DFT results

1. siderite (CFeO3) (R-3c, rhombohedral): r2SCAN+U calculated E_g (direct) 3.33 eV
2. Cs4GeP4Se12 (Pca2_1, orthorhombic): PBEsol (remark: it relaxed far from the starting structure) cell volume per atom 31.8 Å³/atom [measured: volume = 32.01 Å³/atom (293 K, diffraction)]
3. D022 Ni3V: rVV10 a-axis length 3.547 angstrom, unit-cell edge length c 7.247 angstrom [measured: a = 3.54, c = 7.22 Å (diffraction)]
4. holmium orthoferrite (FeHoO3): PBE+D3 a-axis length 5.622 angstrom, b 7.563 angstrom, unit-cell edge length c 5.226 angstrom [measured: a = 5.582, b = 7.585, c = 5.268 Å (orthorhombic perovskite, 7 K, Pnma setting, powder X-ray diffraction, on the paper's own axes)]
5. rock-salt AgCl (Fm-3m): SCAN longitudinal wave velocity v_l 3.39 km s⁻¹, v_T 1.23 km s⁻¹, θ_D 148 K [measured: longitudinal speed of sound = 3.114 km/s (rock salt, 295 K, Hill average of single-crystal elastic constants, ultrasonic pulse), transverse speed of sound = 1.206 km/s (rock salt, 300 K, Hill average of single-crystal constants, ultrasonic pulse), Debye temperature = 161 K (single crystal, from elastic constants)]
6. hcp Mg: PBE0 (remark: the same as without the splitting, since it has no polar mode) frequency of the highest optical mode at Γ with LO–TO splitting 260 cm^-1
7. Ba3InS4Cl (I4/mcm), on the r2SCAN+rVV10 structure: an optimally tuned hybrid with spin-orbit coupling calculated band gap 4.55 eV
8. Zn2GeO4 (R-3), on the r2SCAN structure: DD-RSH-CAM with spin-orbit coupling calculated E_g (direct) 6.22 eV [measured: band gap = 4.68 eV]